At the r²SCAN+D3(BJ) level, tantalum mercury bromide (Ta2HgBr6) [C2/m] shows an atomic volume of 27.9 Å³/atom. According to r2SCAN meta-GGA, GaSr2P2O8F2 [P2_1/c] (-0.75% biaxial strain in the (001) plane) has an atomic volume of 12.7 Å³/atom. At the DFT (PBEsol) level, Sr3Mg2P4 [C2/m] (+2% biaxial strain in the (100) plane) shows an atomic volume of 24.6 Å³/atom. At the DFT-LDA level, barium ruthenium mercury nitride (Ba2RuHgN) [P4/mmm] shows an atomic volume of 24.0 Å³/atom. At the PET-MAD-S 1.6 (machine-learned potential) level, magnesium cadmium mercury telluride (Mg3Cd2HgTe6) [Cm] shows an atomic volume of 34.6 Å³/atom. According to DFT (PBEsol), intermetallic WIrCu [I4mm] has an atomic volume of 13.8 Å³/atom. At the MACE-MPA-0 (machine-learned potential) level, A15 V3Ir [Pm-3n] (+1.2% biaxial strain in the (110) plane) shows an atomic volume of 13.6 Å³/atom. In the lab, unstrained V3Ir (Pm-3n) shows a volume of 13.70 Å³/atom (diffraction). At the MS-B86bl level, bismuth telluride (Bi2Te3) [R-3m] (at 2 GPa) shows an atomic volume of 31.6 Å³/atom. Measurements on Bi2Te3 (R-3m) at ambient pressure find a volume of 33.87 Å³/atom (diffraction). According to vdW-DF-cx, tin selenide (SnSe2) [R-3m] has an atomic volume of 26.9 Å³/atom. When SnSe2 (P-3m1) is measured, the volume is 25.73 Å³/atom (diffraction). According to DFT (PBEsol), lanthanum iron oxide (La2FeO4) [I4/mmm] has an atomic volume of 13.0 Å³/atom. At the r2SCAN meta-GGA level, Pb4GeS5 [I4] shows an atomic volume of 25.7 Å³/atom. At the r2SCAN meta-GGA level, yttrium germanide (Y3Ge7) [Cmmm] (+1.2% biaxial strain in the (001) plane) shows an atomic volume of 20.9 Å³/atom. At the GFN1-xTB (tight binding) level, indium gallium phosphide (InGa6P7) [R3] shows an atomic volume of 22.8 Å³/atom. According to vdW-DF2, InAl2B5N8 [P3m1] has an atomic volume of 12.2 Å³/atom. At the DFT-LDA level, iridium oxide (IrO2) [P4_2/mnm] shows an atomic volume of 10.4 Å³/atom. When it is measured, the volume is 10.68 Å³/atom (diffraction). At the DFT (PBEsol) level, CaReF6 [R-3] (-1.6% uniaxial strain along [0001]) (remark: doubtful: the cell may not be fully relaxed) shows an atomic volume of 17.5 Å³/atom.